PET-OMat-S (machine-learned potential) predicts that NiZn₃ intermetallic [Pm-3m] has a mean atomic volume of 13 Å³ per atom.
DFT (PBE) gives MgO [Fm-3m] a mean atomic volume of 10 Å³ per atom. Experiment gives it a volume of 9.34 Å³/atom (296 K, diffraction).
DFT (PBEsol) predicts that MgSn2Cd2S5 [Imm2] (+1.6% biaxial strain in the (010) plane) has a mean atomic volume of 21 Å³ per atom.
DFT (PBEsol) gives SnSiN2O [Cc] a formation enthalpy of -1.0 eV per atom.
DFT (PBE) predicts that Co₅AlSi₂ (cobalt aluminum silicide) [Pbam] has a largest local magnetic moment (spin contribution) of 0.600 Bohr magnetons.
PBEsol+U predicts that CdBe4SSe4 [Imm2] (remark: doubtful) has an electron effective mass m* of 0.40 m₀.
DFT (r2SCAN) predicts that HgZnSe₂ (mercury zinc selenide) [P3m1] ((0001) in-plane biaxial strain of +0.8%) has a unit-cell parameter a of 4.203 Å, a c-axis lattice parameter of 34.42 Å, a ρ of 6.683 g/cm^3, an average nearest-neighbor distance ⟨dNN⟩ of 2.535 Å, a shortest Hg nearest-neighbour distance of 2.636 Å and a longest Hg bond length in the first coordination shell of 2.654 Å.
DFT (LDA) gives HfSn₂GeO₈ [P2/m] a theoretical bandgap of 1.1 eV.
PBE+D3(BJ) gives InGa3TeSe3 [P3m1] (+0.75% biaxial strain in the (0001) plane) an out-of-plane strain ε⊥ for the (0001) orientation of -0.440 %.
rev-vdW-DF2 predicts that SrPb₂Si₂ (strontium lead silicide) [P-3m1] has a mean atomic volume of 29 Å³ per atom.
DFT (LDA) predicts that orthorhombic WP₂ has a theoretical bandgap of 0.0 eV. Measurements on WP2 (Cmc21) find a band gap of 0 eV (a metal, no gap).
r²SCAN+rVV10 gives ScPbPI₂ [P-6m2] a ρ of 4.543 g/cm^3, an average nearest-neighbor distance ⟨dNN⟩ of 2.944 Å, a unit-cell parameter a of 4.304 Å, a c-axis lattice parameter of 12.23 Å and an average of the 3 shortest interatomic distances from the Sc site of 2.485 Å.
HSE06@PBE gives In₅GaP₆ (indium gallium phosphide) [P3m1] (uniaxial ε_[0001] = +1.5%, ε⊥ = 0) a theoretical bandgap of 1.1 eV.
PBE0@PBE gives an atomically thin sheet of Sn₂PtS₃Se₃ (remark: doubtful) a conduction band minimum below the vacuum level of 4.2 eV.
MACE-MPA-0 (machine-learned potential) gives NaLaHfTiO6 [F-43m] a formation enthalpy of -3.2 eV per atom.
GFN1-xTB (tight binding) predicts that WMo3S8 [P-6m2] (remark: doubtful: it relaxed to a cell whose proportions differ from the given one's by over 8%) has an orientationally averaged effective hole mass (harmonic average) of 0.862 m₀, a Voigt–Reuss–Hill shear modulus of 27.15 GPa, a Hill-averaged Young's modulus of 70.10 GPa, a C11 of 163.1 GPa and a C12 of 41.52 GPa.